crystal & space group & system & experimental value & theory & remark & result \\
\hline
PtTe2 & P-3m1 & -1% uniaxial strain along [11-20] & - & LDA & - & min. optical phonon freq. at Γ (imag. as negative) 101.5 cm-1 \\
Cd$_2$SnO$_4$ (cadmium stannate) & C2/m & - & - & EV93 & - & hole effective mass (harmonic mean over directions) 1.448 m₀ \\
CuSbS & Pmn2$_1$ & - & - & HSE06 & doubtful: it includes the strain energy of another functional's geometry & enthalpy of formation -0.10 eV atom⁻¹ \\
Hf2ZrTaSi2 & Fmm2 & - & - & PET-OMAD-S (machine-learned potential) & - & compression modulus 140 GPa \\
Y$_4$MnFeZn$_2$C$_2$ & I4/mmm & - & - & HSE06 & - & average DOS within approximately ±0.4 eV of the Fermi level 0.437 states/eV per atom; DOS spin polarization near E$_F$ 25.29 %; maximum local spin moment 3.688 Bohr magnetons \\
Cs$_4$Ag$_2$CuAuTe$_4$ & Imm2 & - & - & PBEsol & - & G$_H$ 15.55 GPa; VRH Young's modulus 39.58 GPa; highest Γ-point phonon frequency of the simulation cell 170.7 cm-1; mixing enthalpy with respect to P$\bar{6}$m2 Cs$_2$AgAuTe$_2$ and P$\bar{6}$m2 Cs$_2$AgCuTe$_2$ -1.363 meV atom⁻¹; Voigt-Reuss-Hill Poisson ratio ν$_{VRH}$ 0.273; polycrystalline longitudinal sound velocity 2.877 km/s \\
Fe$_2$NiPd & Cmmm & - & - & PBEsol & - & net magnetic moment μ 1.60 μB per atom \\
SrTa$_2$O$_6$ (strontium metatantalate) & P4/mmm & - & - & SOGGA & - & enthalpy of formation -3.02 eV atom⁻¹ \\
chalcopyrite CuGaSe2 & I-42d & +2.25% biaxial strain in the (110) plane & - & PBEsol & - & E(ε) − E(0) 8.631 meV atom⁻¹; average in-plane normal stress (+ tensile, − compressive) 2.804 GPa \\
CaNiSn & P4/nmm & - & - & PBEsol & - & enthalpy of formation -0.51 eV atom⁻¹ \\
Cu$_2$Ga$_2$Se$_3$S & C2 & - & - & PET-OMat-S (machine-learned potential) & - & mean atomic volume 21.7 Å³ per atom \\
HfSn3S3Se5 & P3m1 & - & - & rSCAN & doubtful: it includes the strain energy of another functional's geometry & enthalpy of formation -0.74 eV atom⁻¹ \\
PoCl & C2/m & +2.25% biaxial strain in the (001) plane & - & r2SCAN+D3(BJ) & - & min. optical phonon freq. at Γ (imag. as negative) 31.91 cm-1 \\
Sr$_2$AgAl & P4/mmm & - & - & MACE-MPA-0 (machine-learned potential) & without LO-TO splitting & highest optical phonon frequency at Γ 165 cm-1 \\
TaNiB$_4$ & Cmmm & - & - & PBEsol & - & min. optical phonon freq. at Γ (imag. as negative) 50.27 cm-1; electron-phonon coupling constant λ 0.893; 300 K electron mean free path 2.521 nm \\
BaSrCa2O8 & C2/m & - & - & DD-PBE0+SOC & - & calculated band gap 5.82 eV \\
Bi7SbO12 & P1 & - & - & r²SCAN & - & one-third of the trace of the high-frequency dielectric tensor 5.090; direction-averaged n(0) 2.256 \\
Nb$_6$RhGa & Pm$\bar{3}$ & - & - & HSE06 & - & calculated band gap 0.00 eV \\
K$_2$YScTe$_4$ & P2/m & - & - & PBEsol & - & elastic-constant Debye temperature T$_D$ 210.1 K \\
ScPt2Al3 & P6/mmm & - & - & HSE06 & - & mean atomic volume 16.6 Å³ per atom \\
SrAgO$_2$ & P4/mmm & - & - & WC & - & calculated band gap 0.00 eV \\
Sr$_2$Cr$_3$As$_2$O$_2$ & I$\bar{4}$m2 & -3% biaxial strain in the (001) plane & unstrained Sr2Cr3As2O2 (I4/mmm): ordered moment = 2.68 μB (for Cr, neutron powder diffraction) & r²SCAN & - & average DOS within approximately ±0.2 eV of the Fermi level 0.394 states/eV per atom; DOS spin polarization near E$_F$ 29.81 %; maximum local spin moment 3.186 Bohr magnetons; E(ε) − E(0) 19.64 meV atom⁻¹; average in-plane normal stress (+ tensile, − compressive) -6.141 GPa \\
AuCoP & F-43m & - & - & SCAN+rVV10 & - & mean atomic volume 14.7 Å³ per atom \\
chalcostibite copper antimony disulfide & - & -0.8% uniaxial strain along [010] & unstrained CuSbS2 (Pnma): band gap = 1.5 eV & PBEsol & - & calculated band gap 0.61 eV \\